DFT results

PBE+U predicts that orthorhombic cadmium selenate (Cmcm) has a calculated band gap of 1.40 eV.
DFT (r2SCAN) gives tetragonal NaLaHf$_{2}$O$_{6}$ (I$\bar{4}$2m) (+1% biaxial strain in the (110) plane) a calculated band gap of 4.47 eV.
revPBE+D3(BJ) predicts that trigonal ordered Ga$_{0.5}$Al$_{0.5}$N (P3m1) (+1.6% biaxial strain in the (0001) plane) has a calculated band gap of 2.76 eV.
HSE06@PBE gives orthorhombic rubidium aluminate (Pna2$_{1}$) a calculated band gap of 5.37 eV.
hybrid DFT (HSE06) gives WReS3Se (P3m1) a calculated band gap of 0.00 eV.
As measured, WSSe (P3m1) has an optical gap of 1.84 eV (film, 1 layer, photoluminescence band centre). GW (G0W0@PBE) gives hexagonal WSSe (P$\bar{6}$m2) a calculated band gap of 0.99 eV.
When SrTiO3 (Pm-3m) is measured, the band gap is 3.2 eV (powder, photoelectrochemical photocurrent spectrum). PBEsol+U predicts that cubic strontium titanium oxide (Pm$\bar{3}$m) has a calculated band gap of 2.15 eV.
HSE06@PBE gives rhombohedral LaLuAl$_{2}$O$_{6}$ (R32) a calculated band gap of 7.34 eV.
HSE03 gives cubic K$_{2}$AgSbCl$_{6}$ (at 1 GPa) a calculated band gap of 1.77 eV.
In the lab, Co (Fm-3m) shows a band gap of 0 eV (A1, metallic, no gap). TPSS predicts that cubic cobalt metal (Fm$\bar{3}$m) has a calculated band gap of 0.00 eV.
optB86b-vdW gives rhombohedral Li$_{2}$HfWO$_{6}$ (R3) a calculated band gap of 2.97 eV.
PBE+D3(BJ) predicts that rhombohedral Al$_{4}$Te$_{3}$ (R$\bar{3}$m) has a calculated band gap of 0.00 eV.